WC predicts that B2 CoFe [Pm-3m] has a volume per atom of 11.0 Å³/atom. Experiment gives it a volume of 11.66 Å³/atom (diffraction).
GGA-PBE predicts that Ta2LuLaS8 [#8] has a volume per atom of 24.0 Å³/atom.
PET-MAD-S 1.6 (machine-learned potential) gives ordered Ta0.4Nb0.6C [#187] a ΔE_f of -0.33 eV per atom.
GGA-PBEsol predicts that HfMo2SnS8 [C2/m] has a density of states within about 0.4 eV of the Fermi energy of 0.505 states/eV per atom.
r²SCAN predicts that tetragonal HgAg2I4 has a unit-cell parameter a of 6.427 Å, a c-axis length of 12.91 Å, a density of 5.753 g/cm3 and a mean nearest-neighbor separation of 2.844 Å. When it is measured, a = 6.317, c = 12.633 Å (diffraction) and the density is 6.1 g/cm³ (298 K).
GGA-PBEsol predicts that TiNaNBr [#160] (ε_biax = +3% in the (0001) plane) (remark: doubtful) has a density of states within about 0.2 eV of the Fermi energy of 0.344 states/eV per atom and a spin polarization P close to the Fermi level of 87.08 %.
GGA-PBE gives a 2D sheet of BiSbI6 an EA of 4.03 eV.
GGA-PBE predicts that TlNi2S2 [#139] has a ΔE_f of -0.33 eV per atom.